CuNiMnO4 [P4122] | r²SCAN+U | compression modulus: 183 GPa
Cd₆MnO₈ [Fm-3m] | r²SCAN+U (remark: without scattering by spins) | lattice thermal conductivity along the a axis at 300 K from the Boltzmann transport equation with r2SCAN+U: 5.03 W/(m K) | κ_lat,b (300 K, BTE, r²SCAN+U): 5.03 W/(m K) | c-axis lattice thermal conductivity at 300 K from the Boltzmann transport equation with r2SCAN+U: 5.03 W/(m K) | largest eigenvalue of κ_lat (r2SCAN+U, phonon BTE, T = 300 K): 5.03 W/(m K) | orientation-averaged κph at 300 K with all elements monoisotopic (Boltzmann transport, r2SCAN with a Hubbard U correction): 5.09 W/(m K)
CuTaO₃ [R-3c] | r²SCAN | mass density: 8.83 g cm⁻³ | energy above the convex hull of competing phases: 84 meV atom⁻¹ | crystal binding energy relative to isolated atoms: 6.31 eV atom⁻¹
Al₄SiC₄ [P6₃mc] | r²SCAN | V/N: 11.2 Å^3/atom [experiment: volume = 11.20 Å³/atom (298 K, diffraction)]
TiW₄ [C2/m] | r²SCAN | G-modulus: 109 GPa | modulus of elasticity: 287 GPa
Ti₃Al₃C [Fd-3m] | r²SCAN | G-modulus: 99 GPa | modulus of elasticity: 240 GPa
HfAsTe(010) surface [Immm] | r²SCAN+rVV10 | workfunction: 4.92 eV
Cs2NiF6 [Fm-3m] | r²SCAN | G-modulus: 8 GPa | modulus of elasticity: 20 GPa
zincblende gallium arsenide | G0W0 with spin-orbit coupling | calculated E_gap: 1.47 eV [experiment: band gap = 1.42 eV (298 K, direct)]
Mg6HgMnO8 [P4/mmm] | Boltzmann equation in r²SCAN+U (remark: without scattering by spins) | κL,max/κL,min at 300 K from the r²SCAN+U phonon BTE: 1.64 | smallest principal value of the lattice thermal conductivity tensor at 300 K from the Boltzmann transport equation with r²SCAN+U: 2.62 W/(m K) | orientation-averaged phonon thermal conductivity at T = 300 K from r²SCAN+U Boltzmann transport calculations: 3.74 W/(m K) | κl,avg at T = 300 K and grain size d = 20 nm from r²SCAN+U: 2.73 W/(m K)
BaYCuS₃ [Cmcm] | HSE06, on the structure from r²SCANh, of the electrons alone, at long wavelengths | n_HSE06: 2.371 | optical birefringence from the HSE06 hybrid functional: 0.132
tin(II) telluride [Pnma] | r²SCAN+rVV10 | E_form: -0.27 eV atom⁻¹ [experiment: SnTe (NaCl structure (B1), Fm-3m): formation enthalpy = -61.2 kJ/mol (298 K)]
Si2ON2 [Cmc21] | r²SCAN | low-frequency dielectric constant: 5.9 [experiment: static permittivity = 6.1 (ceramic, sintered with lithium oxide additive)]
Ca₅GeSi₂ [I4/mcm] | r²SCAN | G-modulus: 31 GPa | modulus of elasticity: 75 GPa
NaGaGe2O6 [C2/c] | r²SCAN | compression modulus: 99 GPa
CoPt₃Bi₈ [P2/m] | r²SCAN+rVV10 | V/N: 25.4 Å^3/atom